First-principles data

r2SCAN with HSE06 band edges predicts that a carbon atom occupying a silicon lattice site in zinc-blende GeSi (F4̄3m, #216) (under the most favourable growth conditions for the dopant, Δμ_C = -0.59 eV and Δμ_Si = 0 eV relative to the elemental phases) (remark: not checked against measurements) has a formation energy with Fermi level at valence band top (charge 0) of 2.99 eV and a formation energy with Fermi level in mid gap of 2.99 eV.
HSE predicts that a Si vacancy near the interface of SiO2 on Si(001) under 1.5% biaxial tension (7.6 Å deep on the Si side of interface 1, 4 Si bonds at the site) (remark: one site in one model; one charge is only metastable; this method missed its lab check) has a transition level above valence band of Si (+2/+1) of -0.35 eV, a transition level below conduction band of Si (+2/+1) of 1.22 eV, a transition level above valence band of amorphous SiO2 (+2/+1) of 3.15 eV and a transition level below conduction band of amorphous SiO2 (+2/+1) of 4.32 eV.
LAK on r2SCAN geometries predicts that a Ga atom (bonded to 4 O; 3.94 Å from the defect) at an O vacancy (charge +2; the missing O was bonded to 2 In and 1 Ga; nearest metals In at 2.2 Å, Ga at 2.5 Å, Zn at 3.2 Å, Zn at 3.3 Å and In at 3.3 Å) in amorphous 5:1:6 indium-gallium-zinc oxide (remark: such values missed their lab check; a learned potential made the glass; includes a lasting rearrangement of the glass) has a quadrupole coupling C_Q of ⁷¹Ga of 12.0 MHz.
LAK on r2SCAN geometries predicts that an O atom (of a hydroxyl; neighbours Ga at 1.96 Å (which has 4 O), In at 2.27 Å (6 O), In at 2.30 Å (6 O); H at 1.001 Å; 1.0 Å from the defect) at interstitial H (charge +1; as a hydroxyl; nearest metals Zn at 2.4 Å, In at 2.6 Å, Ga at 2.6 Å, In at 2.8 Å and In at 3.1 Å) in amorphous 5:1:3 indium-gallium-zinc oxide (remark: such values missed their lab check; a learned potential made the glass) has a quadrupole coupling C_Q of ¹⁷O of -5.11 MHz and a field-gradient asymmetry η of 0.14.
scalar-relativistic CCSD(T) predicts that a free pair of neutral bromine and rhenium atoms (pair energy minus the sum of the isolated-atom energies, lowest state found) (remark: not checked against measurements; lacks spin-orbit coupling, which matters here; less sure, as one determinant describes the pair poorly) has an interaction energy (2.2 Å apart) of -2.061 eV.
RPBE at r2SCAN's lattice gives Al on Ga's site next to a vacancy of O in InGaZnO4 (P2/m) (Ga and Zn ordered in rows, charge +2, C1 symmetry, local vibrational mode: the 2nd highest of 4) (remark: its lab check passed, but had no case like this; the structure may be metastable in r2SCAN) a harmonic wavenumber of 773 cm-1.
r2SCAN+rVV10//rev-vdW-DF2 predicts that cyclo-C(CH₃)CH₂CH₂CH₂CH adsorbed on Ir(211) (remark: the same calculation in rev-vdW-DF2 missed its lab check) has an adsorption energy (negative if bound) of -2.64 eV and a formation energy (against CH4(g) and H2(g)) of 3.30 eV.
r2SCAN (VASP) predicts that Cd on Ga's site at the coherent twin boundary on (111) in GaAs (F-43m) (a rotation twin, charge -1) (remark: not checked against measurements; uncertain by about 0.005 eV from the potential step across the fault) has a segregation energy (on the site nearest the fault plane, negative if bound, from the side of the polar fault on which the guest's energy is lower) of -0.026 eV.
In experiments on NbRhSi (Pnma), a = 6.376, b = 3.743, c = 7.283 Å (on the paper's own axes). r²SCAN gives NbRhSi (Pnma, #62) (lattice parameters b < a < c) a lattice constant a of 6.412 Å, a lattice constant b of 3.748 Å and a lattice constant c of 7.306 Å.
r²SCAN predicts that F trapped at a vacancy of Si in Ni3Si (Pm-3m) (F next to 12 Ni, including the vacancy's formation, F taken from F2 gas, removed Si referred to the pure element) (remark: not checked against measurements) has a solution energy (without zero-point energy) of 2.50 eV.
r²SCAN gives V_O + 2 F near the a-HfO₂/a-InGaZn₄O₇ interface (6.7 Å from interface 1 on the amorphous InGaZn₄O₇ side) (remark: one site in one model; shallow levels aren't counted; a nearby site is lower; a lower state of another sort isn't counted) a stable charge across the gap of amorphous InGaZn4O7 of 0.00 e.
r²SCAN predicts that an O atom (bonded to 2 In and 2 Zn; 3.63 Å from the defect) at interstitial H (charge -1; as H on metal; nearest metals Zn at 1.7 Å, Zn at 1.7 Å, Ga at 2.5 Å, Zn at 3.0 Å and Ga at 3.2 Å) in amorphous 1:1:2 indium-gallium-zinc oxide (remark: not checked against measurements; a learned potential made the glass; usually not the lowest form at this charge; without the cell's charged background, about 0.2 eV higher per unit of positive charge; with the core hole its sign may differ) has an initial-state O 1s binding-energy shift (relative to its element's mean in the defect-free film) of 0.00 eV and an initial-state O 1s binding-energy shift (relative to the same atom without the defect) of -0.03 eV.
transition-state theory on optB88-vdW//r2SCAN+rVV10 predicts that bis(ethylbenzene)molybdenum adsorbed on a full inhibitor layer of bis(dimethylamino)dimethylsilane (bound by SiMe2(NMe2)2 → SiC4H12N* + C2H6N*; 1.3 per nm²), less one molecule per cell, on pristine W(110) (A = 1.48 nm² per cell) (remark: not checked against measurements; a structure isn't fully relaxed; crowded by its periodic images; with estimated vibrations) has a Arrhenius activation energy of molecular desorption (250 °C) of 2.84 eV, a log10 of the rate constant of molecular desorption in s⁻¹ (150 °C) of -13.9, a log10 of the rate constant of molecular desorption in s⁻¹ (250 °C) of -7.4 and a log10 of the rate constant of molecular desorption in s⁻¹ (350 °C) of -3.1.
transition-state theory on ωB97M-V//r2SCAN+rVV10 predicts that the reaction O-H* + Ru(tmm)(CO)3 → O-Ru(CO)3(tmm·H)* (Ru(tmm)(CO)3 = tricarbonyl(trimethylenemethane)ruthenium) at a full inhibitor layer of butylphosphonic acid (bound by BuPO3H2 + OH* → PC4H10O3* + H2O; 3.3 per nm²), less one molecule per cell, on OH-terminated amorphous HfO₂ (6.7 OH nm⁻²) (1.19 nm² surface unit cell, gas-phase pressure of 10 Pa) (remark: not checked against measurements; a product has no bond to the surface, and might desorb; from a constrained structure, not a true saddle; one patch of a glass that a learned potential made; the product can fall back, so it assumes a further step that takes 1 s; the true top may be higher; with estimated vibrations) has a log10 of the net rate per site in s⁻¹, ignoring competing reactions (150 °C) of -8.8, a log10 of the net rate per site in s⁻¹, ignoring competing reactions (250 °C) of -9.8 and a log10 of the net rate per site in s⁻¹, ignoring competing reactions (350 °C) of -10.6.
DFT-LDA predicts that a rutile TiO₂/ZrO₂ (001) superlattice (1 and 1 cation planes in turn, stress-free, space group Cmc21, the ideal rutile cell's axes a ≤ b) (remark: not checked against measurements) has a lattice constant a of 4.681 Å, a lattice constant b of 4.681 Å, a lattice constant c of 3.119 Å, a volume per formula unit of 34.16 Å³ and a largest deviation of a cell angle from 90° of 1.4 degrees.
r2SCAN with HSE06 band edges predicts that Li on Zr's site in monoclinic ZrO2 (P21/c) (with the pure elements as reservoirs) (remark: an unsure finite-size correction; not checked against measurements) has a formation energy with Fermi level in mid gap of 7.54 eV and a most stable charge with Fermi level in mid gap of -3 e.
r2SCAN on HSE06 geometries predicts that C on N's site next to a vacancy of N in wurtzite AlN (P63mc) (charge -1, spin 1/2, about Cs symmetry, nucleus: Al with 4 N at 1.87 to 1.89 Å, 5.95 Å from the atom with the most spin) has a quadrupole coupling eQVzz/h of ²⁷Al of 1.13 MHz and a net spin on the atom (in its Voronoi cell) of 0.009 electrons.
LDA + Kubo-Greenwood on PBEsol geometries gives a random distribution of interstitial carbon in copper (Fm3̄m, #225) (defect-to-lattice-site ratio 5.8:100, frozen ions, orientationally averaged) (remark: not checked against measurements) a residual resistivity of 44.4 μΩ cm and a residual resistivity per defect concentration of 7.7 μΩ cm per % of sites.
PBEsol + Landauer transport gives bcc Mo Σ17 (1 5̄ 5)/(7̄ 1̄ 1) asymmetric grain boundary (61.9°) with interstitial C (site no. 61 of 64 in order of increasing energy from a machine-learning potential, 0.71 solutes per nm²) (remark: the same calculation in r2SCAN missed its lab check on pure metals' clean boundaries) a specific resistance added to the clean boundary's of 0.053 fΩ m², a specific resistance of 0.951 fΩ m², a mean electron reflection probability (incident from the (1 -5 5) grain) of 53.0 %, a mean electron reflection probability (incident from the (-7 -1 1) grain) of 55.4 % and a Landauer conductance per area of 0.5696 ×10¹⁵ S/m².
rev-vdW-DF2 gives the band of the antisymmetric Ru-N stretch of NH bonded to N and two Ru (mixed with the skeletal bend at NH bonded to N and two Ru; one mode per cell) at the reacting site after the step N2H4 → NHNH2* + H* (N2H4 dissociates at a bond to H) on pristine Ru(0001) (in-plane cell area of 1.0 nm²) (remark: the product may have lower forms) a mean length of the stretching bonds of 2.117 Å.
r2SCAN with HSE06 band edges predicts that interstitial Ta in CuAu-ordered GaAlAs2 (P-4m2) (an ordered alloy) (remark: a lower state may be missing) has a highest stable charge of 2 e.
r2SCAN+rVV10 predicts that the reaction O-H* + RuO4 → O-RuO3(OH)* at a full inhibitor layer of CF3COOH (bound by CF3COOH + OH* → C2O2F3* + H2O; 3.4 per nm²), less one molecule per cell, on OH-terminated amorphous SiO₂ (4.1 OH nm⁻²) (A = 1.45 nm² per cell) (remark: not checked against measurements; one patch of a glass that a learned potential made; the slab has a lower form) has a transition-state energy (relative to the separated reactants) of 0.76 eV, an activation barrier (from the adsorbed state) of 1.29 eV, a shift of the transition-state energy by the inhibitor (inhibited less uninhibited surface, each at its best site) of 0.13 eV and a reaction energy (from the separated reactants to the adsorbed products) of 0.59 eV.
DD-r2SCAN gives a gallium-site vacancy in α-gallium mononitride (spin magnetic moments of 1 and 0 μB in charge states -2 and -3, respectively) (remark: such values missed their lab check) a relaxation energy (charge -2, from the geometry of charge -3) of 0.60 eV, a Huang Rhys factor (charge -2, from the geometry of charge -3) of 14, an effective phonon energy (charge -2, along the -2/-3 configuration coordinate) of 38 meV, a relaxation energy (charge -3, from the geometry of charge -2) of 0.67 eV, a Huang Rhys factor (charge -3, from the geometry of charge -2) of 14 and an effective phonon energy (charge -3, along the -2/-3 configuration coordinate) of 42 meV.
harmonic transition-state theory on rev-vdW-DF2 predicts that the reaction Mo(NH2)(CO)3* → Mo(CO)3* + NH2* on Mo/N-terminated β-Mo2N(001) (remark: this method missed its lab check on barriers) has a log10 of the forward rate constant in s⁻¹ (200 °C) of 4.9, a log10 of the forward rate constant in s⁻¹ (300 °C) of 6.3, a log10 of the forward rate constant in s⁻¹ (400 °C) of 7.3 and a log10 of the backward rate constant in s⁻¹ (300 °C, per site at unit coverages) of 9.2.